## Rh3Ni7 (space group C2/m), (110) face, film thickness 13.8 Å
PBEsol results
work function: 4.9 eV

## LaPdPb (space group P-62m), (10-10) face, film thickness 13.4 Å
r²SCAN results
mean distance to the nearest neighbour: 2.961 Å
distance between the film's outermost nuclei: 11.90 Å
shortest distance between two atoms: 2.872 Å

## La2Al2Ge (space group Cmcm)
r²SCAN results
energy of formation: -0.7 eV per atom

## VMo2 (space group I4/mmm), (001) face, film thickness 4.6 Å
LDA results
net moment: 0.0 μB per atom

## HgCN2 (space group P21/c)
HSE06 results
theoretical widest gap near the Fermi level: 3.207 eV
theoretical gap between filled and empty levels: 3.207 eV

## Sc2ZrAlC (space group P4/mmm), neutral vacant zirconium site (Va_Zr), 30-atom supercell
LDA results
density of states within about 0.4 eV of the Fermi level: 0.433 states/eV per atom

## Sc4SeS3 (space group Cmmm)
MS0 results
density of states within about 0.4 eV of the Fermi level: 0.460 states/eV per atom

## Li3SbNi2O6 (space group C2/m), (010) face, film thickness 13.4 Å
LDA+U results
remark: doubtful: it includes the strain energy of another functional's geometry
surface energy: 1.6 J/m²

## TiNb4 (space group C2/m), (100) face, film thickness 13.4 Å
PBEsol results
density of states within about 0.2 eV of the Fermi level: 1.389 states/eV per atom

## Y3Sc2GaN6 (space group Cm), substitutional phosphorus on the nitrogen site (P_N) (next to 2 Ga, 3 Sc and 1 Y), 1 out of 18
HSE06 results
theoretical widest gap near the Fermi level: 1.563 eV
theoretical gap between filled and empty levels: 1.563 eV

## Mg2Sc6O (space group Fm-3m), (111) face, film thickness 20.8 Å
PBEsol results
work function: 3.9 eV

## B2O3-II, (010) face, film thickness 9.2 Å
GAM results
electron affinity: 1.0 eV

## LaAg2Sn (space group P63/mmc)
r²SCAN results
volume: 24 Å³ per atom

## Pd3As2 (space group Ibam), (010) face, film thickness 20.5 Å
PBEsol results
work function: 4.6 eV

## Sc8As3PSe4 (space group R-3m), substitutional sulfur on the selenium site (S_Se) (site 1 of 2), 1 out of 8
HSE06 results
substitution energy: -0.2 eV

## AuAgCuIn3 (space group C2/m), (110) face, film thickness 4.7 Å
r²SCAN results
surface energy: 0.6 J/m²

## Sc6InGa (space group P4/mmm), substitutional silicon on the gallium site (Si_Ga), 1 out of 4
PET-MAD-S 1.6 (machine-learned potential) results
substitution energy: 0.0 eV

## Co5Pd3 (space group P3m1), (11-20) surface, 6.5 Å film
BEEF-vdW results
remark: doubtful: it includes the strain energy of another functional's geometry
surface energy: 1.8 J/m²

## Y3Sb2Te, film, in (10-10) orientation,, thickness ≈ 11 Å, indexed as {211} in the underlying cubic cell, Sc substituted for the outermost Y
HISS results
theoretical band gap: 0.0 eV

## Ag8Au2Sn2Bi3Sb (space group Fmm2)
r²SCAN results
remark: doubtful: the cell and its end members may not have kept one structure
energy of mixing from Ag4AuSnSb2 and Ag4AuSnBi2 in the P-4m2 structure: -0.525 meV/atom

## La2AlSi (space group Amm2), (010) face, film thickness 6.7 Å
LDA results
density of states within about 0.2 eV of the Fermi level: 1.248 states/eV per atom

## Nb3VRu4 (space group P4/mmm), neutral vacant niobium site (Va_Nb) (12-fold site), relative to the pure elements, supercell of 32 atoms
HSE06 results
remark: doubtful: it includes the strain energy of another functional's geometry
defect formation energy: 2.5 eV

## InAlSb2 (space group R3m), (11-20) face, film thickness 6.7 Å
HSE06@PBE results
electron affinity: 4.4 eV

## V2O5 (space group P-1)
r2SCAN+rVV10 results
theoretical band gap: 1.9 eV
lab value: V2O5 (Pmmn): band gap = 2.06 eV (powder, diffuse reflectance)